DFT results

At the CHGNet 0.3.0 (machine-learned potential) level, MnCr2S4 [C2/m] (-1.2% uniaxial strain along [010]) shows a volume of 18 Å³/atom. In the lab, unstrained MnCr2S4 (Fd-3m) shows a volume of 18.45 Å³/atom (diffraction).
According to r²SCAN+D3(BJ), AgLaO2 [R-3m] (external pressure of 5 GPa) has a volume of 18 Å³/atom.
At the PET-MAD-S 1.6 (machine-learned potential) level, InCa [Pm-3m] (+1% [111] uniaxial strain) shows a volume of 28 Å³/atom.
According to r²SCAN+D3(BJ), Ga2SeS [R3m] has a volume of 23 Å³/atom.
At the r2SCAN meta-GGA level, rock-salt SnSe [Fm-3m] (-1.5% [001] uniaxial strain) shows a volume of 27 Å³/atom. As measured, unstrained SnSe (Fm-3m) has a volume of 27.27 Å³/atom (diffraction).
At the DFT-LDA level, CdH2O2 [P-3m1] shows a volume of 9 Å³/atom. In the lab, CdH2O2 (Cm) shows a volume of 9.85 Å³/atom (diffraction).
At the MACE-MPA-0 (machine-learned potential) level, ordered Hf1.5Zr0.5Mo0.5W0.5N3 [R3] shows a volume of 12 Å³/atom.
According to PET-OMAD-S (machine-learned potential), rhombohedral Bi [R-3m] has a volume of 34 Å³/atom. When it is measured, the volume is 35.39 Å³/atom (diffraction).
According to SevenNet-0+D3(BJ) (machine-learned potential), ZnMnCd2Te4 [Cm] (+1% [100] uniaxial strain) has a volume of 32 Å³/atom.
According to PET-OMat-S (machine-learned potential), TaW3C2 [P63/mmc] has a volume of 13 Å³/atom.
According to r²SCAN+rVV10, PbCdZnO3 [P4mm] has a volume of 16 Å³/atom.
According to SevenNet-0 (machine-learned potential), ordered InP0.375As0.25Sb0.375 [Pm] ((100) in-plane biaxial strain of +1.5%) has a volume of 31 Å³/atom.